Computed values

* ScRhCoSi$_{2}$ in I-4m2, #119: GGA-PBEsol (remark: doubtful: it relaxed to a cell whose proportions differ from the given one's by over 8%) N(E) within ~0.4 eV of E$_{F}$ 0.495 states/eV per atom
* RuBi$_{6}$O$_{12}$ in R-3, #148: MVS N(E) within ~0.4 eV of E$_{F}$ 0.197 states/eV per atom, electron spin polarization in an energy window around E$_{F}$ 78.12 %, maximum site-projected spin moment 1.587 μ_B
* SiNiGe in Pnma: r²SCAN N(E) within ~0.4 eV of E$_{F}$ 0.315 states/eV per atom
* In$_{3}$AsSb$_{2}$ in P-3m1, #164, -1.6% uniaxial strain along [0001]: HSE N(E) within ~0.4 eV of E$_{F}$ 0.427 states/eV per atom
* Au8Ag2InGa in P2/m: GGA-PBEsol N(E) within ~0.4 eV of E$_{F}$ 0.302 states/eV per atom, energy relative to the ordered C2/m structure -1.247 meV per atom
* TaWZr$_{2}$S$_{8}$ in P3m1, #156: r²SCAN N(E) within ~0.4 eV of E$_{F}$ 0.316 states/eV per atom
* FeCoSi in Pnma, #62, +2.4% biaxial strain in the (010) plane: HSE N(E) within ~0.4 eV of E$_{F}$ 0.334 states/eV per atom, electron spin polarization in an energy window around E$_{F}$ -35.09 %, maximum site-projected spin moment 2.784 μ_B
* Ag$_{3}$CuBr$_{8}$ in R-3m, #166, at 2 GPa: BLYP N(E) within ~0.4 eV of E$_{F}$ 0.937 states/eV per atom
* Mg$_{2}$AgO$_{6}$I in R3, #146, R3 order with 62% unlike pairs: HSE N(E) within ~0.4 eV of E$_{F}$ 0.081 states/eV per atom
* CoNi$_{7}$B$_{4}$ in Cmm2, #35: GGA-PBEsol N(E) within ~0.4 eV of E$_{F}$ 0.720 states/eV per atom, electron spin polarization in an energy window around E$_{F}$ -7.49 %, isotropic shear modulus μ (Hill approximation) 115.3 GPa, Hill-averaged Young's modulus 304.4 GPa, maximum site-projected spin moment 0.498 μ_B, Poisson's ratio (Hill) 0.320
* Mo$_{3}$VS$_{8}$ in P-6m2, #187, +1.5% biaxial strain in the (0001) plane: MS-B86bl N(E) within ~0.4 eV of E$_{F}$ 0.111 states/eV per atom, electron spin polarization in an energy window around E$_{F}$ -43.59 %, maximum site-projected spin moment 0.988 μ_B
* BaBiPS$_{4}$ in C2/m, #12: r²SCAN N(E) within ~0.4 eV of E$_{F}$ 0.276 states/eV per atom
* In2SbAs in P-6m2: LDA N(E) within ~0.4 eV of E$_{F}$ 0.471 states/eV per atom
* NiVO$_{4}$ in P2/c, #13, at 3 GPa: WC N(E) within ~0.4 eV of E$_{F}$ 0.418 states/eV per atom, electron spin polarization in an energy window around E$_{F}$ 40.11 %, maximum site-projected spin moment 0.690 μ_B
* NbW$_{2}$MoS$_{8}$ in P3m1, #156, -2.4% uniaxial strain along [1-100]: r2SCAN+rVV10 N(E) within ~0.4 eV of E$_{F}$ 0.194 states/eV per atom, energy relative to the unstrained structure 7.134 meV per atom, uniaxial stress (+ tensile, − compressive) -5.238 GPa
* uranium diarsenide in Pnma, #62, +2.4% biaxial strain in the (100) plane: GGA-PBEsol N(E) within ~0.4 eV of E$_{F}$ 1.934 states/eV per atom, electron spin polarization in an energy window around E$_{F}$ 79.45 %, maximum site-projected spin moment 1.750 μ_B, energy relative to the unstrained structure 8.088 meV per atom, average of the two in-plane principal stresses (tension taken as positive) 2.463 GPa; vs observed: unstrained UAs2 (P4/nmm): ordered moment = 1.61 μB (for U, give or take 0.11, by neutron diffraction)
* Nb3PtO8 in Cm: rev-vdW-DF2+U N(E) within ~0.4 eV of E$_{F}$ 0.358 states/eV per atom
* In$_{4}$SeS in R-3m, #166, at 4 GPa: r²SCAN N(E) within ~0.4 eV of E$_{F}$ 0.330 states/eV per atom
* Al$_{10}$N$_{8}$AsP in C222, #21: r²SCAN N(E) within ~0.4 eV of E$_{F}$ 0.076 states/eV per atom
* PdAu$_{2}$ in Cmmm, #65: GGA-PBEsol N(E) within ~0.4 eV of E$_{F}$ 0.476 states/eV per atom, energy relative to the ordered I4/mmm structure -10.87 meV per atom
* Zn$_{2}$Ta$_{3}$O$_{8}$ in C2/m, #12: HSE N(E) within ~0.4 eV of E$_{F}$ 0.219 states/eV per atom
* pyrite-type iridium dioxide: optB86b-vdW N(E) within ~0.4 eV of E$_{F}$ 0.628 states/eV per atom
* V$_{10}$MnCuSi$_{4}$ in I-42m, #121: r²SCAN N(E) within ~0.4 eV of E$_{F}$ 0.682 states/eV per atom
* Sr$_{4}$PdCuZn$_{2}$ in P-62m, #189: r²SCAN (remark: doubtful) N(E) within ~0.4 eV of E$_{F}$ 0.691 states/eV per atom, energy relative to the ordered P-6m2 structure 0.845 meV per atom